Calculated properties

Ge2BiInSe5 [Cm] by PET-OMat-S (machine-learned potential) → V/N 27.5 Å^3/atom
Ruddlesden-Popper Ba2SnO4 [I4/mmm], +1.6% biaxial strain in the (001) plane by rev-vdW-DF2 → V/N 16.9 Å^3/atom; vs measured: unstrained Ba2SnO4 (I4/mmm): volume 16.17 Å³/atom (diffraction)